Calculated properties

Task: estimate the DFT-HSE06 result for a (100)-oriented Tl2HgSnTe4 surface (I-42m, #121) (4.2 Å thick film).
Answer: theoretical band gap E_g 1.19 eV

Q: What does HISS give for a slab model of the (100) surface of PdAu4Ag3 (~10 Å thick ({110} of the parent tetragonal lattice), outermost Ag replaced by Cd)?
A: The theoretical band gap E_g is 0.00 eV.

Q: What does TASK give for a (001)-oriented anti-B-sesquioxide-type magnesium nitride surface (10.6 Å thick film)?
A: The theoretical band gap E_g is 0.31 eV.
In the lab, bulk Mg3N2 (anti-bixbyite, Ia-3) shows a band gap of 2.8 eV.

Q: What does DFT-HSE06 give for Ca2CdSi (Fm-3m, #225)?
A: The theoretical band gap E_g is 0.00 eV.

Task: estimate the DFT-HSE06 result for Y2NiGe2 (C2/m, #12).
Answer: theoretical band gap E_g 0.00 eV

Q: What does DFT-HSE06 give for a (100)-oriented ordered CdS0.4Se0.6 surface (I-4m2, #119) (8.5 Å thick film)?
A: The theoretical band gap E_g is 2.29 eV.

Task: estimate the DFT-HSE06 result for a (001) film of Ca2CdO3 (about 10 Å thick ({110} on the underlying cubic axes), with Sr for the outermost Ca).
Answer: theoretical band gap E_g 2.22 eV

Task: estimate the DFT-HSE06 result for Sc5SiSe4 (I4/m, #87).
Answer: theoretical band gap E_g 0.00 eV

Q: What does DFT-HSE06 give for a 2D form of Bi3SbGa2Te9 (Cm, #8) (1 layer thick)?
A: The theoretical band gap E_g is 0.76 eV.

Task: estimate the HSEsol result for a (100)-oriented YbCuAs2 surface (P4/nmm, #129) (7.8 Å thick film).
Answer: theoretical band gap E_g 0.00 eV

Task: estimate the DFT (LDA) result for Sn14SiC (I-42m, #121).
Answer: theoretical band gap E_g 0.00 eV

Task: estimate the DFT-r2SCAN result for the (100) surface of BaS3 (barium trisulfide) (Aea2, #41) (13.7 Å thick film).
Answer: theoretical band gap E_g 1.46 eV
In the lab, BaS3 (P-421m) shows an optical gap of 2.6 eV (give or take 0.1, at room temperature, from a Tauc plot of transmittance, on a polycrystalline film).

Q: What does DFT-PBEsol give for ordered Zr0.5Ti0.5As (P-3m1, #164)?
A: The theoretical band gap E_g is 0.00 eV.

Task: estimate the DFT-r2SCAN result for a (001)-oriented K2NiF4-type dicalcium silicate surface (11.6 Å thick film).
Answer: theoretical band gap E_g 3.56 eV

Q: What does DFT-HSE06 give for the (110) surface of AuGeP2 (I-42d) (7.8 Å film)?
A: The theoretical band gap E_g is 0.38 eV.

Task: estimate the DFT-HSE06 result for the (010) surface of CsHS2O7 (P-1) (7.6 Å film).
Answer: theoretical band gap E_g 7.17 eV